Simulation summary

DFT-r2SCAN gives AlCu2Ag (F-43m) a volume of 13.7 Å³ per atom.
Tersoff (force field) predicts that Ge9Si (I-4m2) has a volume of 22.3 Å³ per atom.
DFT-PBE predicts that galena (PbS) (Fm-3m) has a volume of 26.9 Å³ per atom. Measurements on PbS (Fm-3m) find a volume of 26.15 Å³/atom (diffraction).
DFT-PBE gives Ga5In2As7 (Cm) (33% unlike-species pairs, Cm ordering) a volume of 25.5 Å³ per atom.
DFT (LDA) gives SnGe3 (P63mc) ([0001] axis strained uniaxially by -3%) a volume of 24.9 Å³ per atom.
r2SCAN+D3(BJ) predicts that MgCdTe2 (P-4m2) has a volume of 33.7 Å³ per atom.
DFT-PBE predicts that ZrN (P63/mmc) has a volume of 12.6 Å³ per atom. In experiments on ZrN (Fm-3m), the volume is 11.99 Å³/atom (diffraction).
DFT-r2SCAN gives GaAl2Bi3 (Imm2) a volume of 32.2 Å³ per atom.
DFT-PBEsol gives PbCdLi2 (Fm-3m) a volume of 19.0 Å³ per atom. As measured, it has a volume of 18.71 Å³/atom (diffraction).
MACE-MPA-0+D3(BJ) (machine-learned potential) predicts that Sb2Te3 (R-3m) (-1.5% (0001) biaxial strain) has a volume of 31.2 Å³ per atom. Experimentally, unstrained Sb2Te3 (R-3m) has a volume of 31.97 Å³/atom (302 K, diffraction).
MACE-MPA-0 (machine-learned potential) predicts that ReWO6 (P4/mbm) has a volume of 13.8 Å³ per atom.
GFN1-xTB (tight binding) gives WNbS2Se2 (P3m1) (+3% (0001) biaxial strain) a volume of 18.5 Å³ per atom.
DFT (LDA) gives Al2O2Se (I4/mmm) a volume of 12.0 Å³ per atom.
DFT-PBE predicts that B6P (R-3m) has a volume of 8.8 Å³ per atom.
optB86b-vdW predicts that D023 Al3Zr (I4/mmm) has a volume of 17.3 Å³ per atom. When it is measured, the volume is 17.34 Å³/atom (diffraction).
DFT-r2SCAN predicts that B2 TiRh (Pm-3m) has a volume of 14.8 Å³ per atom. Experiment gives TiRh (P4/mmm) a volume of 14.60 Å³/atom (diffraction).